Calculated properties

We ran optB86b-vdW on stibnite-type Bi2S3 (remark: doubtful: the k-points may have missed a band edge, or a crossing of bands) and found that its calculated band gap is 1.41 eV. In experiments on Bi2S3 (Pnma), the band gap is 1.3 eV (orthorhombic).
We ran r2SCAN+rVV10 on tetragonal Zn4Ni2Y (I4/mmm) and found that its calculated band gap is 0.00 eV.
We ran GW (G0W0@r2SCAN) on monoclinic InSc7O12 (Pm) and found that its calculated band gap is 4.52 eV.
We ran GGA-PBEsol on monoclinic AlIn4Ir4B (C2/m) and found that its calculated band gap is 0.00 eV.
We ran HSE on wurtzite-derived Mg2PN3 (under uniaxial strain of +1% in the [001] direction) and found that its calculated band gap is 5.07 eV. In the lab, unstrained Mg2PN3 (Cmc21) shows a band gap of 5.3 eV (powder, N K-edge X-ray emission and absorption spectroscopy).
When tetragonal Mo2Si (I4/mcm) ([100], [001] shear strain component = +3.6%) is calculated with GGA-PBEsol, the calculated band gap is 0.00 eV.
We ran PBEsol+DMFT on MoN2 (P63/mmc) (+1.2% uniaxial strain along [11-20]) and found that its calculated band gap is 1.18 eV.
We ran GGA-PBEsol on orthorhombic TaP (Pnma) and found that its calculated band gap is 0.00 eV. As measured, TaP (I41md) has a band gap of 0 eV (metallic, no gap).
We ran HSE on rhombohedral GaHf2N (R3m) (under 7.5 GPa pressure) and found that its calculated band gap is 0.00 eV.
When tetragonal Ag4CoFePd6 (I4/mmm) is calculated with rVV10 (remark: not the ground state), the calculated band gap is 0.00 eV.
When monoclinic Cd3N2 (C2/m) is calculated with GGA-PBEsol, the calculated band gap is 0.00 eV.
When trigonal Ge3S4Se2 (P3m1) is calculated with rVV10, the calculated band gap is 0.00 eV.